Calculated properties

At the SevenNet-l3i5 (machine-learned potential) level, rhombohedral Li6CSe (R-3m, No. 166) shows a formation energy of -0.27 eV atom⁻¹.
According to DFT (PBE), trigonal CdZnS2 (P3m1, No. 156) has a crystallographic density Dx of 4.355 g cm⁻³, an average nearest-neighbor distance of 2.412 angstrom, a unit cell dimension a of 4.008 angstrom, a unit-cell parameter c of 6.630 angstrom and a minimum nearest-neighbour distance for Cd of 2.523 angstrom.
At the PET-MAD-S 1.6 (machine-learned potential) level, orthorhombic TiW (Cmmm, No. 65) (remark: without LO-TO splitting) shows a highest phonon wavenumber at q = 0 (without LO–TO splitting) of 226 cm-1.
At the LDA (VWN)+SOC level, MoSi2-type FeAl2 (I4/mmm) shows a computed band gap of 0.00 eV.
According to r²SCAN+D4, zinc blende GaBi has a compression modulus of 44 GPa.
At the DFT (PBEsol) level, tetragonal Cs2SrV4O12 (P4/mmm, No. 123) (under uniaxial strain of +3% in the [001] direction, other dimensions fixed) shows an effective mass of electrons of 2.25 mₑ.
At the DFT (PBEsol) level, a 2D sheet of ZrSSe (in-plane strain: -1.6%, biaxial) shows a computed smallest direct gap of 1.151 eV.
At the GFN1-xTB (tight binding) level, Pb2SeTe (P4/mmm) (+0.75% uniaxial strain along [110]) shows a strain energy of 1.469 meV/atom and a uniaxial stress (tension positive) of 2.164 GPa.
According to PET-OMat-S (machine-learned potential), monoclinic WMo3 (P2/m, No. 10) has a formation energy of -0.01 eV atom⁻¹.
According to SevenNet-0 (machine-learned potential), NaHHf2O5 (Cm) has a V/N of 12.9 A^3/atom.
When ZnSnO3 (R3c) is measured, a = 5.262, c = 14.003 Å (powder). According to DFT (r2SCAN), LiNbO3-type ZnSnO3 (R3c, No. 161) has a unit cell dimension a of 5.280 angstrom, a unit-cell parameter c of 14.04 angstrom, a crystallographic density Dx of 6.821 g cm⁻³ and an average nearest-neighbor distance of 2.007 angstrom.
At the RPBE level, tetragonal HgBa2CoO4 (P4/mmm, No. 123) (remark: doubtful: it includes the strain energy of another functional's geometry) shows a formation energy of -1.62 eV atom⁻¹.